First-principles data

* SiCl2 [C2/m]: r²SCAN+D4 volume 30.5 Å³/atom; vs experiment: SiCl2 (C2/c): volume = 30.35 Å³/atom (293 K, diffraction)
* CaFeO(PO4) [C2/c]: DFT-r2SCAN volume 11.4 Å³/atom
* Sr2La2Lu4O11 [P1]: r²SCAN+rVV10 volume 15.5 Å³/atom
* InAl2P3 [P6_1]: DFT-HSE06 volume 22.0 Å³/atom
* RbBePO4 [P6_3]: r²SCAN+rVV10 volume 12.9 Å³/atom
* LuOBr [P4/nmm]: r²SCAN+D4 volume 19.8 Å³/atom; vs experiment: volume = 19.73 Å³/atom (293 K, diffraction)
* LiPrZnSb2 [P21/m]: r²SCAN+rVV10 volume 26.0 Å³/atom
* ThTi2O6 [C2/m]: DFT-PBEsol volume 12.7 Å³/atom; vs experiment: volume = 12.86 Å³/atom (diffraction)